Task: estimate the PBEsol result for CsI [Fm-3m] (+3% biaxial strain in the (111) plane, other dimensions held).
Answer: calculated smallest direct gap 3.777 eV
As measured, unstrained CsI (Pm-3m) has a band gap of 6.2 eV.

Q: What does HSE06@PBE give for Ag₂S [Cmcm, no. 63] (ε_biax = -1.6% in the (001) plane)?
A: The calculated smallest direct gap is 2.232 eV.
When unstrained Ag2S (monoclinic, P21/c) is measured, the band gap is 1.0 eV.

Q: What does GLLB-SC give for ordered Ge₀.₂₅Si₀.₇₅O₂ [C2, no. 5] (ε_biax = -1% in the (001) plane)?
A: The calculated smallest direct gap is 8.099 eV.

Q: What does PBE0@PBE give for InP₃O₉ [Cc, no. 9] (ε_biax = +1.6% in the (001) plane)?
A: The calculated smallest direct gap is 6.934 eV.

Q: What does HSE06@PBE give for ZrSn3S8 [R-3m] (-3% uniaxial strain along [0001])?
A: The calculated smallest direct gap is 1.475 eV.

Task: estimate the GW (G0W0 from PBE) result for Ca2H2ClBr [P4mm] (-3% biaxial strain in the (001) plane).
Answer: calculated smallest direct gap 6.192 eV

Task: estimate the r2SCAN result for scheelite-type KTcO₄ (pressurized to 3 GPa).
Answer: calculated smallest direct gap 3.622 eV

Q: What does HSE06@PBE give for ordered ZnSe₀.₂Te₀.₈ [Imm2, no. 44] (ε_biax = +2.25% in the (001) plane)?
A: The calculated smallest direct gap is 1.793 eV.

Q: What does HSE06@PBE give for Mg3CdZn4O8 [Pm]?
A: The calculated smallest direct gap is 3.139 eV.

Task: estimate the HSE06@PBE result for Mo2S3Se [P3m1] (+2.4% shear strain between [11-20] and [0001]).
Answer: calculated smallest direct gap 1.963 eV

Task: estimate the HSE06@PBE result for ordered Hf₀.₅Zr₀.₅O₂ [P2₁/m, no. 11] (ε_biax = -1% in the (010) plane).
Answer: calculated smallest direct gap 6.284 eV

Q: What does HSE06@PBE give for Ga8Se5S3 [P3m1] (+1% biaxial strain in the (0001) plane, other dimensions held)?
A: The calculated smallest direct gap is 1.687 eV.